DFT results

trigonal BaRh$_{2}$S$_{6}$ (P$\bar{3}$1m, No. 162) by PBEsol -> average volume per atom 20.3 Å³/atom
BeHg3S4 (I-42m) by PET-OMat-S (machine-learned potential) -> average volume per atom 23.0 Å³/atom
tetragonal Cs$_{2}$Ca$_{2}$PAs (I$\bar{4}$m2, No. 119) by MACE-MPA-0 (machine-learned potential) -> average volume per atom 35.4 Å³/atom
L12 TiPt$_{3}$, -1% uniaxial deformation along [110] by r2SCAN -> average volume per atom 15.0 Å³/atom [experiment: unstrained TiPt3 (Pm-3m): volume = 14.80 Å³/atom (diffraction)]
trigonal Zr$_{2}$TiS$_{6}$ (P$\bar{3}$1m, No. 162), P$\bar{3}$1m ordering, 67% unlike pairs by r2SCAN+rVV10 -> average volume per atom 21.7 Å³/atom
β-BiFeO$_{3}$ (Pnma, No. 62), at a pressure of 2 GPa by PBEsol (remark: not the ground state; doubtful) -> average volume per atom 11.1 Å³/atom [experiment: BiFeO3 (R3c) at ambient pressure: volume = 12.48 Å³/atom (diffraction)]
tetragonal LaCoGeN (P4/nmm, No. 129) by r2SCAN -> average volume per atom 15.8 Å³/atom
rhombohedral LaAlP$_{2}$O$_{6}$ (R$\bar{3}$m, No. 166) by r2SCAN -> average volume per atom 11.5 Å³/atom
VCu3 (Pm-3m) by r2SCAN -> average volume per atom 12.6 Å³/atom
orthorhombic MgCd$_{2}$Zn$_{2}$O$_{5}$ (C222, No. 21) by PBEsol -> average volume per atom 13.5 Å³/atom
orthorhombic CaSn$_{2}$Se$_{3}$ (Immm, No. 71) by r2SCAN -> average volume per atom 27.2 Å³/atom
trigonal In$_{3}$Al$_{3}$P$_{2}$As$_{4}$ (P3m1, No. 156), (0001) plane strained biaxially by -1.5% by r2SCAN -> average volume per atom 24.1 Å³/atom
Sn3Ge2Si (P3m1), +1.5% biaxial strain in the (0001) plane by PBEsol -> average volume per atom 28.7 Å³/atom
orthorhombic YZnGa (Imm2, No. 44), -1% uniaxial deformation along [001] by PBEsol -> average volume per atom 19.2 Å³/atom
trigonal Co$_{6}$PtGe$_{4}$ (P3m1, No. 156), (0001) plane strained biaxially by +1.5% by PET-OMat-S (machine-learned potential) -> average volume per atom 13.4 Å³/atom
tetragonal CO$_{2}$ (P4$_{2}$/mnm, No. 136), at a pressure of 4 GPa by LDA -> average volume per atom 10.1 Å³/atom [experiment: CO2 (Pa-3) at ambient pressure: volume = 14.82 Å³/atom (150 K, diffraction)]
tetragonal PtPd$_{2}$Al (P4/mmm, No. 123) by LDA -> average volume per atom 14.0 Å³/atom
monoclinic ScTaCoSi$_{2}$ (C2/m, No. 12) by N12 -> average volume per atom 14.4 Å³/atom
tetragonal Ir$_{3}$Al (I4/mcm, No. 140), at a pressure of 5 GPa by SevenNet-l3i5 (machine-learned potential) -> average volume per atom 14.0 Å³/atom
monoclinic Li$_{2}$MgZrSeS$_{3}$ (Pm, No. 6) by vdW-DF-cx -> average volume per atom 18.6 Å³/atom
cubic BaNbO$_{3}$ by PBEsol -> average volume per atom 13.5 Å³/atom [experiment: volume = 13.18 Å³/atom (diffraction)]
orthorhombic SeO$_{2}$Cl$_{2}$ (Fdd2, No. 43), at a pressure of 2 GPa by r2SCAN+D3(BJ) -> average volume per atom 19.8 Å³/atom
Ta2NbRu3 (P4/mmm) by r2SCAN -> average volume per atom 15.9 Å³/atom
rhombohedral HgCd$_{3}$Se$_{2}$Te$_{2}$ (R3m, No. 160) by SOGGA -> average volume per atom 30.9 Å³/atom
orthorhombic Ir$_{4}$CuNi$_{3}$ (Fmm2, No. 42) by PET-OMat-S (machine-learned potential) -> average volume per atom 13.0 Å³/atom
Sc4PtCo2Ga (R-3m) by PBEsol -> average volume per atom 16.3 Å³/atom
orthorhombic Ge$_{2}$Si$_{7}$C (Imm2, No. 44) by PBEsol -> average volume per atom 18.4 Å³/atom
tetragonal Ti$_{5}$Pt$_{4}$Au (P4/mmm, No. 123) by r2SCAN+rVV10 -> average volume per atom 15.4 Å³/atom
trigonal Sc$_{2}$CuInO$_{5}$ (P3m1, No. 156), at a pressure of 6 GPa by MACE-MPA-0 (machine-learned potential) -> average volume per atom 11.9 Å³/atom
Ga6Al2Se5S3 (P3m1), +1.5% biaxial strain in the (0001) plane by r2SCAN+D3(BJ) -> average volume per atom 23.9 Å³/atom
orthorhombic Ti$_{7}$In (Cmmm, No. 65), at a pressure of 3 GPa by r2SCAN -> average volume per atom 17.3 Å³/atom
hexagonal Sr$_{2}$Ni$_{4}$Mg$_{3}$Zn$_{3}$ (P6/mmm, No. 191) by PET-OMat-S (machine-learned potential) -> average volume per atom 18.9 Å³/atom